DFT (r2SCAN) run on monoclinic Ag2PbSiS2Se2 (C2) finished: ΔHf = -0.5 eV/atom
TASK run on tetragonal SrHN (I4mm) finished: calculated VBM–CBM gap = 3.6 eV
HISS run on rhombohedral BeZnSe2 (beryllium zinc selenide) (R-3m) finished: lowest zone-center optical phonon frequency (negative if imaginary) = -161.7 cm^-1
PET-MAD-S 1.6 (machine-learned potential) run on orthorhombic SrAu2CuGe (strontium gold copper germanide) (Imm2) finished: mean atomic volume = 21 Å³/atom
DFT-PBEsol run on Pb3Sn2Se5 (Immm) (remark: without LO-TO splitting) finished: highest phonon wavenumber at q = 0 (without LO–TO splitting) = 146 cm^-1
SOGGA run on tetragonal LaYV2O8 (lanthanum yttrium vanadium oxide) (I-4) finished: mean atomic volume = 12 Å³/atom
DFT (r2SCAN) run on orthorhombic MgVO3 (magnesium vanadium oxide) (Cmcm), biaxially strained by +0.8% in the (100) plane finished: max. atomic spin moment ms = 0.793 μB, E_strain = 1.519 meV/atom, average in-plane stress (tensile positive) = 2.175 GPa
N12 run on orthorhombic TaTiVSi6 (tantalum titanium vanadium silicide) (Fmm2) finished: ΔHf = -0.7 eV/atom
TPSS run on AlB2-type HfB2 (P6/mmm), -3% uniaxial strain along [11-20] finished: mean atomic volume = 10 Å³/atom; vs measured: unstrained HfB2 (P6/mmm): volume = 9.90 Å³/atom (diffraction)
HSE06+BSE run on cubic RbLiO (rubidium lithium oxide) (F-43m) finished: ground-state direct-exciton binding energy = 0.711 eV, first bright exciton energy EX = 2.891 eV, E_onset (α = 10 μm⁻¹) = 2.720 eV, 589 nm reflectivity = 13.71 %, n at 589 nm = 2.176
DFT (LDA) run on trigonal CaClI (P3m1) finished: calculated VBM–CBM gap = 3.5 eV
DFT-PBEsol run on orthorhombic intermetallic NbRu7 (Fmm2) finished: room-temperature resistivity = 18 uOhm cm
DFT-PBEsol run on orthorhombic Ba2ScO3 (barium scandium oxide) (Immm), +1.5% [001] uniaxial strain finished: density of states N(E) averaged over approximately EF ± 0.2 eV = 0.136 states/eV per atom, E_strain = 1.603 meV/atom, axial stress under uniaxial loading (tensile positive) = 1.864 GPa
DFT (r2SCAN) run on α-WO3 (P4/ncc), biaxially strained by +2% in the (001) plane finished: cell parameter a = 5.325 angstrom, c-axis lattice parameter = 7.905 angstrom, calculated density = 6.870 g/cm3, average distance from each atom to its closest neighbor = 1.821 angstrom, longest O bond length in the first coordination shell = 1.901 angstrom, strain along the (001) plane normal = -0.529 %; vs measured: unstrained WO3 (P21/c): density = 7.16 g/cm³ (specific gravity); unstrained WO3 (P4/ncc): a = 5.288, c = 7.863 Å (diffraction)
AK13 run on triclinic K2Sn2Se5S (P1) finished: calculated VBM–CBM gap = 1.7 eV
DFT (r2SCAN) run on orthorhombic Rh3Pd3Zn3InGa2 (Cmm2), pressure: 4 GPa finished: mean atomic volume = 14 Å³/atom